compound, symmetry, case, theory, result, measured
ordered GaSb0.125As0.875, #216, -, DFT-HSE06, calculated Eg (with SOC) 0.71 eV; ρ 5.28 g cm⁻³; energy relative to competing phases 18 meV/atom, -
Y12Ni6Bi, #204, -, DFT-r2SCAN, ρ 5.79 g cm⁻³; energy relative to competing phases -9 meV/atom; energy of cohesion 4.58 eV atom⁻¹; N(EF) 0.83 per eV per atom, -
Y2CoRu3, #166, -, DFT-r2SCAN, largest atom-resolved magnetic moment 1.60 μ_B; Js 0.09 T; absolute value of the spin polarization at EF 29 %; ferromagnetic stabilization energy relative to the lowest competing magnetic order 29 meV per magnetic atom, -
SrLuCuSe3, Cmcm, (010) surface, DFT-r2SCAN, surface energy σ 0.7 J/m2, -
AgGaTeS, #9, neutral Ag vacancy defect, r2SCAN+rVV10 with the RPA's correction, RPA-corrected E_f(V_Ag) 0.75 eV, -
CaMn2O4 marokite, -, -, DFT-r2SCAN, magnetic moment per atom 0.0 Bohr magnetons per atom, -
wolframite-type MgWO4, #13, -, r2SCAN0, calculated lowest direct bandgap 6.16 eV; ρ 7.02 g cm⁻³; energy relative to competing phases -103 meV/atom, "band gap = 4.95 eV (77 K, excitation threshold of thermally stimulated luminescence), density = 6.89 g/cm³"
Na2Sb4O11, R-3c, -, DFT-r2SCAN, average volume per atom 12 Å3/atom, -
Cd2GeSiP4, I-4, interstitial Cr, "the study of a defect (r2SCAN, against HSE06's band edges)", "E_f(defect) at EF = (EV + EC)/2 for the most favorable chemical potentials 2.34 eV; ΔEf of the interstitial (EF at mid-gap, μ of the pure element) 1.52 eV", -
SrCoGe2O6, #15, -, DFT-HSE06, largest atom-resolved magnetic moment 2.65 μ_B; Js 0.00 T; ferromagnetic stabilization energy relative to the lowest competing magnetic order -3 meV per magnetic atom, -
Mn13Al4Ge2Sb2O28, C2/m, -, r2SCAN+U, E_f(V_O) at the surface 4.24 eV, -
CuMg14AlO16, #47, -, r2SCANh, ρ 3.87 g cm⁻³; energy relative to competing phases 52 meV/atom, -
BaCd2O3, #164, -, DFT-r2SCAN, average volume per atom 15 Å3/atom, -
Rh6Pd5, #2, -, DFT-r2SCAN, ΔHf 0.1 eV atom⁻¹, -
high-temperature Ba3Y(BO3)3, -, -, DFT-r2SCAN, average volume per atom 14 Å3/atom, Ba3Y(BO3)3 (P63cm): volume = 14.03 Å³/atom (diffraction)
LaNiSn2, #63, -, r2SCAN+rVV10, average volume per atom 23 Å3/atom, -
ordered AgGaSe1.5S0.5, #5, -, DFT-HSE06, magnetic moment per atom 0.0 Bohr magnetons per atom, -
CdC5N4H5Cl3, #14, -, r2SCAN+rVV10, magnetic moment per atom 0.0 Bohr magnetons per atom, -
ScRu2Sb, Fm-3m, (110) surface, r2SCAN+rVV10, WF 4.1 eV, -
MoAs(11-22) surface, #187, -, r2SCAN+rVV10, surface energy σ 2.0 J/m2, -
Ba4Ti3O10, Fmm2, -, "derived from HSE06, and from the study of doping limits (r2SCAN, against HSE06's band edges)", width of the Fermi-level window between the doping limits 3.45 eV, -
Ag2HgGeTe2Se2, #5, -, "r2SCAN+rVV10, harmonic", "lowest Γ-point optical phonon frequency (r2SCAN, negative if imaginary) 18 cm^-1; r2SCAN wavenumber of the highest optical mode at Γ excluding the non-analytical term 266 cm^-1; softest cell-doubling zone-boundary phonon in r2SCAN (imaginary frequencies given as negative) 10 cm^-1; largest imaginary phonon frequency (r2SCAN, given as negative, 0 if none) 0 cm^-1; r²SCAN maximum phonon frequency ω_max 271 cm^-1; mean phonon wavenumber at the r²SCAN level 112 cm^-1", -
Nb2PtAl3(10-10) surface, #194, -, r2SCAN+rVV10, surface energy σ 2.3 J/m2, -
Sb3O2S3, #139, -, r2SCAN+rVV10, magnetic moment per atom 0.0 Bohr magnetons per atom, -